Task: estimate the r2SCAN result for ThUTe2 (P4/mmm).
Answer: calculated E_gap 0.00 eV

Task: estimate the HSE06 result for Cs2PdBr4 (P4_2/mnm).
Answer: calculated E_gap 2.68 eV

Q: What does an optimally tuned hybrid give for Li2Ca4O5 (P-3m1)?
A: The calculated E_gap is 6.66 eV.

Task: estimate the r2SCAN result for tetragonal Nb4N3.
Answer: calculated E_gap 0.00 eV
As measured, NbN0.75 (alloy) has a band gap of 0 eV (metallic, no gap).

Task: estimate the GW (G0W0 from r²SCAN) result for RhOF (P2_1/c) (start: r²SCAN).
Answer: calculated E_gap 1.42 eV

Q: What does DD-r²SCANH with spin-orbit coupling give for Ba2YTaO6 (Fm-3m)?
A: The calculated E_gap is 5.90 eV.
Measurements on it find a band gap of 4.6 eV (powder, diffuse reflectance).

Q: What does DD-r²SCANH with spin-orbit coupling give for Tl6Se2IBr (Pmn2_1)?
A: The calculated E_gap is 1.26 eV.

Q: What does HSE06 give for ZnSiCl (P-3m1)?
A: The calculated E_gap is 1.52 eV.